Calculated properties

BaSrTi2O6 (P4/mmm) by GLLB-SC (remark: doubtful) => harmonic average of the effective mass of holes over crystal directions 1.166 m_e
tetragonal MgLa<sub>6</sub>Si (#123) by PET-OMAD-S (machine-learned potential) => Hill shear modulus 13.42 GPa, VRH Young's modulus 36.02 GPa, elastic modulus C<sub>11</sub> 52.66 GPa, elastic modulus C<sub>12</sub> 35.40 GPa, elastic modulus C<sub>13</sub> 28.50 GPa, elastic modulus C<sub>33</sub> 51.91 GPa
CaPbSn2O6 (P4/mmm) by SevenNet-0+D3(BJ) (machine-learned potential) (remark: without LO-TO splitting) => top zone-centre optical mode 799 cm⁻¹
cubic VH (vanadium monohydride) (#225), same cell size and shape as NiH by DFT (PBEsol) => mean density of states in a window of roughly ±0.2 eV centred on E<sub>F</sub> 0.671 states/eV per atom, mean Fermi speed 3.743 10⁵ m/s, elastic modulus C<sub>11</sub> 397.4 GPa, elastic modulus C<sub>12</sub> 424.5 GPa, elastic modulus C<sub>44</sub> -63.12 GPa
ZnSiN2 (R3m) by DFT (PBE) (remark: doubtful) => ⟨ε<sub>∞</sub>⟩ 6.301
monoclinic CsRbGe<sub>2</sub>Cl<sub>6</sub> (#6) by DFT (r2SCAN) => computed bandgap 4.07 eV
orthorhombic CoMo<sub>2</sub> (#69) by DFT (PBEsol) => mean density of states in a window of roughly ±0.2 eV centred on E<sub>F</sub> 0.577 states/eV per atom, mean Fermi speed 4.915 10⁵ m/s, Hill shear modulus 85.05 GPa, VRH Young's modulus 231.6 GPa, VRH Poisson's ratio 0.361, speed of sound (longitudinal, polycrystalline) 6.167 km/s
cubic Sr<sub>3</sub>Hg (#225), same cell size and shape as Sr<sub>3</sub>In by LDA+SOC => mean density of states in a window of roughly ±0.2 eV centred on E<sub>F</sub> 0.966 states/eV per atom, mean Fermi speed 2.725 10⁵ m/s
cubic Cu<sub>2</sub>AuAl (#225) by MACE-MPA-0 (machine-learned potential) => V/N 14.1 A^3/atom
tetragonal YFe<sub>2</sub>Si<sub>2</sub> (#139), (001) plane strained biaxially by +2% by DFT (PBEsol) => ε<sub>⊥</sub> (normal to the (001) plane) -1.824 %
orthorhombic NbRuO<sub>4</sub> (#65), (010) plane strained biaxially by +0.5% by DFT (PBEsol) => V/N 11.1 A^3/atom
hexagonal BePbN<sub>2</sub> (#187) by WC (remark: doubtful) => mean density of states in a window of roughly ±0.2 eV centred on E<sub>F</sub> 0.269 states/eV per atom
cubic Cr<sub>3</sub>Ir (#223) by DFT (r2SCAN) => computed bandgap 0.00 eV; vs expt.: band gap = 0 eV (a metal, no gap)
monoclinic SnMgSiGeN<sub>4</sub> (#8), (001) plane strained biaxially by +1% by DFT (r2SCAN) => a-axis length 8.868 angstrom, cell length b 5.545 angstrom, lattice constant c 5.015 angstrom, ρ 4.851 g/cm^3, mean distance to the closest neighbouring atom 1.850 angstrom, d<sub>min</sub>(Mg–first shell) 2.082 angstrom
hexagonal SnGe (#186), external pressure of 6 GPa by DFT (PBEsol) => V/N 26.0 A^3/atom
LaPtBi (F-43m), on the lattice of LuPtBi by DFT (LDA) (remark: without LO-TO splitting) => top zone-centre optical mode 176 cm⁻¹
ThPd (Pnma) by DFT (r2SCAN) => mean density of states in a window of roughly ±0.2 eV centred on E<sub>F</sub> 0.823 states/eV per atom
InGaAlN3 (P3m1) by PET-MAD-S 1.6 (machine-learned potential) => V/N 12.4 A^3/atom
In2Al2S3Se (Pm) by DFT (PBEsol) => V/N 22.2 A^3/atom
SnSi4C5 (Imm2) by GFN1-xTB (tight binding) (remark: without LO-TO splitting) => top zone-centre optical mode 871 cm⁻¹
cubic cesium germanium bromide (#221) by AM05 => V/N 33.6 A^3/atom
A15 Ti<sub>3</sub>Au by LAK => V/N 17.0 A^3/atom; vs expt.: volume = 16.54 Å³/atom (diffraction)
SnGe4SiN8 (R3m) by GLLB-SC (remark: doubtful) => harmonic average of the effective mass of holes over crystal directions 0.875 m_e
monoclinic InVSe<sub>4</sub> (#14) by MACE-MPA-0 (machine-learned potential) => lowest ω<sub>opt</sub>(Γ) (< 0 if imaginary) 47.96 cm⁻¹